Calculated properties

[DFT (PBEsol)] L21 TiCu2Al: volume = 13.2 Å³ per atom [observed: volume = 13.66 Å³/atom (diffraction)]
[HSE12] CdZnTe2 (110) (Pmc21, No. 26), 11.5 Å thick: theoretical band gap = 2.48 eV